First-principles data

We ran BEEF-vdW on trigonal GaB₂N₂As (P3m1, no. 156) (at the lattice parameters of GaB₂N₂P) and found that its D(E) averaged from about 0.4 eV below to about 0.4 eV above E_F is 0.141 states/eV per atom.
When monoclinic SbTeSe₄ (P2/m, no. 10) is calculated with LDA, the D(E) averaged from about 0.4 eV below to about 0.4 eV above E_F is 0.370 states/eV per atom and the highest Γ-point phonon frequency of the simulation cell is 188.0 cm-1.
When Pd9CdIn2 (P-3m1) is calculated with revTPSS, the D(E) averaged from about 0.4 eV below to about 0.4 eV above E_F is 0.841 states/eV per atom.
When monoclinic PdPtAs₄ (P2₁/c, no. 14) is calculated with PBEsol (remark: doubtful), the D(E) averaged from about 0.4 eV below to about 0.4 eV above E_F is 0.146 states/eV per atom.
We ran SCAN+rVV10 on orthorhombic Fe₆Al₃VSi₂ (Cmmm, no. 65) (uniaxial [001] strain of +1.6%) and found that its D(E) averaged from about 0.4 eV below to about 0.4 eV above E_F is 0.673 states/eV per atom.
When tetragonal ruthenium monoaluminide (P4/mmm, no. 123) is calculated with r2SCAN, the D(E) averaged from about 0.4 eV below to about 0.4 eV above E_F is 0.724 states/eV per atom, the G_VRH is 118.6 GPa, the VRH-averaged elastic modulus E is 302.1 GPa, the highest Γ-point phonon frequency of the simulation cell is 362.4 cm-1, the Poisson's ratio (Hill) is 0.274 and the polycrystalline P-wave velocity is 6.895 km s⁻¹. Experimentally, RuAl (Pm-3m) has a shear modulus of 106 GPa (polycrystal, experimental column of Table 8) and a Poisson's ratio of 0.28 (polycrystal, experimental column of Table 8). Experimentally, RuAl (B2, Pm-3m) has a Young's modulus of 267 GPa.
We ran TM on Ba4SbP (Cmcm) (remark: doubtful) and found that its D(E) averaged from about 0.4 eV below to about 0.4 eV above E_F is 0.602 states/eV per atom.
When V3Zn6Al2Ga (C2/m) (at 4 GPa) is calculated with AM05, the D(E) averaged from about 0.4 eV below to about 0.4 eV above E_F is 0.403 states/eV per atom.
When trigonal Ru₄S₃OCl₄ (P3m1, no. 156) is calculated with r2SCAN+rVV10, the D(E) averaged from about 0.4 eV below to about 0.4 eV above E_F is 0.618 states/eV per atom, the spin polarisation near the Fermi level is -20.83 % and the largest local spin magnetic moment μ_spin is 0.424 Bohr magnetons.
We ran PBEsol+D3(BJ) on monoclinic Ca₄TeSIBr (P2/m, no. 10) and found that its D(E) averaged from about 0.4 eV below to about 0.4 eV above E_F is 0.519 states/eV per atom.
When LaYSb (P4/nmm) is calculated with HSE06, the D(E) averaged from about 0.4 eV below to about 0.4 eV above E_F is 0.656 states/eV per atom.
When cubic AgAu₃In₈ (Pm3̄m, no. 221) is calculated with r2SCAN+rVV10, the D(E) averaged from about 0.4 eV below to about 0.4 eV above E_F is 0.316 states/eV per atom.
When triclinic TiSnS₂Se₂ (P1, no. 1) is calculated with r2SCAN+D3(BJ), the D(E) averaged from about 0.4 eV below to about 0.4 eV above E_F is 0.215 states/eV per atom.
We ran r2SCAN on orthorhombic MgTiAg₄ (Cmmm, no. 65) and found that its D(E) averaged from about 0.4 eV below to about 0.4 eV above E_F is 0.452 states/eV per atom.
We ran HSE06 on Mo3Ta2NbC6 (P-3m1) and found that its D(E) averaged from about 0.4 eV below to about 0.4 eV above E_F is 0.362 states/eV per atom.
We ran PBEsol on cubic Sr₂FeTaO₆ (Fm3̄m, no. 225) (remark: not the ground state) and found that its D(E) averaged from about 0.4 eV below to about 0.4 eV above E_F is 0.201 states/eV per atom, its spin polarisation near the Fermi level is -2.92 %, its highest Γ-point phonon frequency of the simulation cell is 818.4 cm-1 and its largest local spin magnetic moment μ_spin is 3.805 Bohr magnetons.
We ran AM05 on orthorhombic Sc₂Co₃Ir₃B₄ (Cmmm, no. 65) and found that its D(E) averaged from about 0.4 eV below to about 0.4 eV above E_F is 0.515 states/eV per atom.
When orthorhombic V₃Mo₂ (Fmmm, no. 69) is calculated with HSE06, the D(E) averaged from about 0.4 eV below to about 0.4 eV above E_F is 0.841 states/eV per atom and the highest Γ-point phonon frequency of the simulation cell is 308.2 cm-1.
We ran LDA (VWN) on tetragonal Ti₄AlAg₃ (I4/mmm, no. 139) and found that its D(E) averaged from about 0.4 eV below to about 0.4 eV above E_F is 1.206 states/eV per atom.
We ran r2SCAN-L on rhombohedral Y₆BiO₁₂ (R3̄, no. 148) (uniaxial [0001] strain of -1.6%) and found that its D(E) averaged from about 0.4 eV below to about 0.4 eV above E_F is 0.603 states/eV per atom.
When orthorhombic LaCoSi₃ (Fmm2, no. 42) is calculated with BLYP, the D(E) averaged from about 0.4 eV below to about 0.4 eV above E_F is 0.373 states/eV per atom.
We ran r2SCAN+D3(BJ) on monoclinic ordered MgTaI₀.₅Br₃.₅ (Cm, no. 8) (at the lattice parameters of Mg₂V₂IBr₇) and found that its D(E) averaged from about 0.4 eV below to about 0.4 eV above E_F is 0.416 states/eV per atom.
We ran r2SCAN-L on orthorhombic NbAl (Pnma, no. 62) and found that its D(E) averaged from about 0.4 eV below to about 0.4 eV above E_F is 0.558 states/eV per atom.
We ran HSE06 on cubic MnAl₁₂ (Im3̄, no. 204) and found that its D(E) averaged from about 0.4 eV below to about 0.4 eV above E_F is 0.213 states/eV per atom.